[r²SCAN] SmIrIn (Pnma): formation energy from the elements = -0.79 eV/atom
[r²SCAN] hexagonal Ti₅AlSb₃ (P6₃/mcm): formation energy from the elements = -0.56 eV/atom
[r²SCANh] monoclinic Cu₁₂Zn₆TiSi₅Te₁₂S₁₂ (C2): formation energy from the elements = -0.50 eV/atom
[PBEsol] TiTaAuB (Cmcm): formation energy from the elements = -0.64 eV/atom
[r²SCAN] rhombohedral NaSc₆Hf₇N₁₄ (R3̄): formation energy from the elements = -2.02 eV/atom
[r²SCAN] NiPt (Pm): formation energy from the elements = -0.09 eV/atom; vs experimental value: NiPt (P4/mmm): formation enthalpy = -0.096 eV/atom (298 K, calorimetry)
[r²SCAN] famatinite Ga₃AlAs₄: formation energy from the elements = -0.49 eV/atom
[r²SCAN] orthorhombic HfIr (Cmcm): formation energy from the elements = -1.05 eV/atom; vs experimental value: HfIr (phase not stated): formation enthalpy = -196.1 kJ/mol, or -1.016 eV/atom (crystal structure not reported)
[r²SCAN+rVV10] cubic In₃GaSnSe₃S (Pa3̄): formation energy from the elements = -0.60 eV/atom
[r²SCAN] cubic CsRu₂O₆ (Fd3̄m): formation energy from the elements = -1.22 eV/atom
[r²SCAN+rVV10] tetragonal Ta₃₂GaSe₇ (P4mm): formation energy from the elements = -0.28 eV/atom
[r²SCAN+rVV10] OsTeS (P213): formation energy from the elements = -0.26 eV/atom
[r²SCAN] Ti5Nb3B8C4 (R-3m), no spin: formation energy from the elements = -0.96 eV/atom
[r²SCAN] YAc2V2N6 (I4/mmm): formation energy from the elements = -1.47 eV/atom
[rev-vdW-DF2] orthorhombic WMoS₄ (Pnma): formation energy from the elements = -0.93 eV/atom
[r²SCAN] YMg2TaO6 (Pc): formation energy from the elements = -3.27 eV/atom
[r²SCAN] cubic In₂W₃O₁₂ (indium tungstate) (Ia3̄d): formation energy from the elements = -2.12 eV/atom
[r²SCAN] trigonal Li₂Ca₂Sn₂Te₅ (P3̄m1): formation energy from the elements = -1.08 eV/atom
[r²SCAN+rVV10] trigonal HfSn₂S₆ (P3̄1m): formation energy from the elements = -0.88 eV/atom
[r²SCAN+rVV10] trigonal CsZr₅N₆ (P3̄m1): formation energy from the elements = -1.75 eV/atom
[r²SCAN+rVV10] rhombohedral PbSb₂(AsPO₇)₂(PO₄)₂ (R3̄): formation energy from the elements = -1.74 eV/atom
[r²SCAN+rVV10] orthorhombic PbHf₂SnSe₂S₄ (Pmn2₁): formation energy from the elements = -1.29 eV/atom
[r²SCAN+rVV10] trigonal PtTiS₄ (P3m1): formation energy from the elements = -0.97 eV/atom
[optB86b-vdW] rhombohedral In₂TeS (R3m): formation energy from the elements = -0.38 eV/atom